First-principles data

orthorhombic Sr2CaF6 (#71), P = 10 GPa
functional: r2SCAN
remark: doubtful
directional harmonic mean hole mass ⟨1/mh*⟩⁻¹: 2.417 m0

orthorhombic SiS2 (Ibam)
functional: rVV10
cell volume per atom: 24.4 A^3/atom
measured: volume = 24.65 Å³/atom (diffraction)

monoclinic Sc2InN3 (#12)
functional: PBEsol
ΔHf: -1.31 eV atom⁻¹

monoclinic VBrCl (#8), +1% uniaxial strain parallel to [100]
functional: HSE06
remark: doubtful: the k-points may have missed a band edge, or a crossing of bands
calculated band gap: 3.98 eV

cubic BaSrMnWO6 (#216)
functional: HSEsol
magnetization M: 0.50 Bohr magnetons per atom

1T-FeI2
functional: LDA (VWN)
density of states within about 0.4 eV of the Fermi energy: 1.191 states/eV per atom
maximum local spin moment: 3.390 μB
measured: ordered moment = 3.7 μB (for Fe)

monoclinic Mn6SbFeO12 (#8)
functional: PBE+U
cell parameter a: 10.71 Å
length of lattice vector b: 7.606 Å
c-axis length: 7.555 Å
interaxial angle β in the conventional cell: 134.1 degrees

AlTaO4 (I41/a)
functional: MACE-MPA-0 (machine-learned potential)
cell volume per atom: 9.9 A^3/atom
measured: AlTaO4 (C2/m): volume = 11.73 Å³/atom (diffraction)